Crystal; Space group; Case; Method; Remark; Result; expt.
InGaTe2; P4/mmm; at 3 GPa; LDA; -; density of states within about 0.2 eV of the Fermi energy 0.445 states/eV per atom; -
HfZrV₂Ge₂; I4mm; on the lattice of HfZrNb2Ge2; HSE06; -; density of states within about 0.2 eV of the Fermi energy 0.413 states/eV per atom; -
Zr2Ti2PbSn; I4mm; -; HSE06; -; calculated VBM–CBM gap 0.00 eV; -
Au₂SnIn; Fm-3m; -; AM05; doubtful: it includes the strain energy of another functional's geometry; formation energy per atom -0.03 eV/atom; -
TiIr₆Rh; Fm-3m; -; revTPSS; -; average volume per atom 14.0 Å³/atom; -
Sc6P3TeSe2; C2/m; -; LDA; doubtful: it includes the strain energy of another functional's geometry; formation energy per atom -1.62 eV/atom; -
NbMn₄Pb; F-43m; -; GGA-PBEsol; -; formation energy per atom 0.15 eV/atom; -
rhombohedral LaAlO3; R-3c; -4.5% biaxial strain in the (0001) plane, other dimensions held; GGA-PBEsol; -; "lowest optical phonon frequency at Γ (imaginary shown as negative) -94.74 1/cm; ε∞ (isotropic average) 4.866; static refractive index n(0) averaged over directions 2.206; birefringence (ne − no) -0.002"; "unstrained LaAlO3 (R-3c): refractive index = 2 (at 1240 nm, spectroscopic ellipsometry); unstrained LaAlO3 (perovskite, R-3c): electronic permittivity = 4.51 (single crystal, FTIR reflectivity with factorized TO-LO fit)"